Computed values

compound, space group, case, functional, remark, result, measured
NiAs-type titanium monoselenide, -, -, DFT (LDA), -, density of electronic states g(E) within roughly 0.4 eV on either side of the Fermi level 0.593 states/eV per atom, -
La2FeRuGe2, #11, 2/2 superlattice, DFT (r2SCAN), -, crystallographic density Dx 7.483 g/cm3; mean nearest-neighbour distance 2.614 Å; lattice parameter a 7.047 Å; b 4.273 Å; lattice parameter c 8.549 Å; conventional-cell β 90.18 deg, -
TaCo2, #227, -, DFT-PBEsol, -, cell volume per atom 12.2 Å³/atom, volume = 12.59 Å³/atom (diffraction)
PbAt2, -, 2D slab, TPSS, -, E_vac − E_VBM 5.89 eV, -
ordered In0.5Ga0.5P0.5As0.25Sb0.25, #81, 2/2 superlattice, DFT-PBEsol, -, cell volume per atom 25.3 Å³/atom, -
BaAu2AlGa, P21/m, 2 + 2 superlattice, DFT (r2SCAN), -, cell volume per atom 22.8 Å³/atom, -
CrNi3, #123, -, PET-OMat-S (machine-learned potential), -, elastic stiffness constant C44 131.7 GPa; ν (Hill average) 0.311; longitudinal sound speed in the polycrystalline material 6.132 km/s; transverse wave speed cT in a polycrystalline solid 3.211 km/s; elastic Debye temperature θD 483.1 K, -
CoCuF4, #113, 2/2 superlattice, v2-sregTM, "doubtful: the run may have ended in a false, metastable or unconverged electronic or spin state", density of electronic states g(E) within roughly 0.4 eV on either side of the Fermi level 0.874 states/eV per atom; spin polarization near the Fermi level -49.74 %; highest spin magnetic moment among all atomic sites 2.834 Bohr magnetons, -
NbAu4Ag, P4/mmm, -, GAM, -, density of electronic states g(E) within roughly 0.4 eV on either side of the Fermi level 0.519 states/eV per atom, -
Cu3In, #139, -, hybrid DFT (HSE06), -, formation energy -0.04 eV atom⁻¹, -
IrRhCo8, #10, 1/1 superlattice, DFT (r2SCAN), -, total magnetic moment per atom 1.65 μB per atom, -
HgZn2SeTe2, #21, -, DFT-PBEsol, -, density of electronic states g(E) within roughly 0.4 eV on either side of the Fermi level 0.050 states/eV per atom, -
ordered PbS0.25Se0.25Te0.5, #166, -, vdW-DF-cx, -, calculated bandgap energy 0.65 eV, -
Sn2Pb2SSeTe2, R-3m, 4 + 4 superlattice, hybrid DFT (HSE06), -, calculated bandgap energy 0.42 eV, -
SrPt3C, #99, -, revTPSS, -, density of electronic states g(E) within roughly 0.4 eV on either side of the Fermi level 0.218 states/eV per atom, -
MgMnMo2O8, #3, 1/1 superlattice, SCAN+rVV10, -, total magnetic moment per atom 0.42 μB per atom, -
Mg2YAg, #216, -, DFT (r2SCAN), -, cell volume per atom 22.2 Å³/atom, -
Ba2SnPbO6, #123, 2/2 superlattice, DFT-PBEsol, -, density of electronic states g(E) within roughly 0.4 eV on either side of the Fermi level 0.335 states/eV per atom, -
RbAlAs, #12, -, DFT (r2SCAN), -, formation energy -0.58 eV atom⁻¹, -
RuRhCo, Pmm2, -, DFT (r2SCAN), doubtful: it includes the strain energy of another functional's geometry, formation energy 0.11 eV atom⁻¹, -
ordered Al0.5Ga0.5N, #156, 2/2 superlattice, hybrid DFT (HSE06), -, cell volume per atom 10.9 Å³/atom, -
Mg2Cd4S4TeSe, #8, -, DFT-PBEsol, -, calculated bandgap energy 1.24 eV, -
ScZrP2, #166, -, DFT (r2SCAN), -, cell volume per atom 18.6 Å³/atom, -
ordered Mo0.5W0.5N2, #187, 1/1 superlattice, SCAN, -, cell volume per atom 9.5 Å³/atom, -